Simulation summary

Calculations on a Sb$_{\mathrm{Co}}$ (q = 0) center (7-fold site) in Nb$_4$Co$_5$Sb$_5$ [I-4] (28-atom cell) with r²SCAN+rVV10 (remark: doubtful: the moment doesn't fit the electron count, so bands are partly filled on this k-mesh) yield a theoretical widest band gap in the vicinity of the Fermi level of 0.251 eV and a theoretical HOMO-LUMO gap of 0.000 eV.
Calculations on a K$_{\mathrm{Sr}}$ center in SrMgH$_4$ [Cmc2$_1$] (25% K) with DFT-HSE06 yield a theoretical widest band gap in the vicinity of the Fermi level of 3.418 eV and a theoretical HOMO-LUMO gap of 0.000 eV.
With DD-PBE0, we obtain for a Sb$_{\mathrm{Bi}}$ center in Cs$_2$Rb$_2$HgBi$_2$ [R-3m] (12.5% Sb) a theoretical widest band gap in the vicinity of the Fermi level of 1.227 eV and a theoretical HOMO-LUMO gap of 1.227 eV.
With DFT-r2SCAN, we obtain for KZn2BO3Br2 [R32] a theoretical widest band gap in the vicinity of the Fermi level of 4.304 eV and a theoretical HOMO-LUMO gap of 4.304 eV. In the lab, it shows an optical gap of 5.93 eV (UV absorption).
Calculations on kesterite-type Cu$_2$ZnSnS$_4$ with HISS yield a theoretical widest band gap in the vicinity of the Fermi level of 1.812 eV and a theoretical HOMO-LUMO gap of 1.812 eV.
Calculations on Nb$_2$Mo$_2$O$_{11}$ [R-3m] with r²SCAN+D3(BJ)-ATM yield a theoretical widest band gap in the vicinity of the Fermi level of 2.638 eV and a theoretical HOMO-LUMO gap of 2.638 eV.
Calculations on KLiZnO2 [C2/m] with HSEsol yield a theoretical widest band gap in the vicinity of the Fermi level of 3.848 eV and a theoretical HOMO-LUMO gap of 3.848 eV.
Calculations on a P$_{\mathrm{S}}$ center (2-fold site) in Tl$_4$ZrS$_4$ [C2/m] (1 in 12) with DFT-HSE06 yield a theoretical widest band gap in the vicinity of the Fermi level of 1.364 eV and a theoretical HOMO-LUMO gap of 0.000 eV.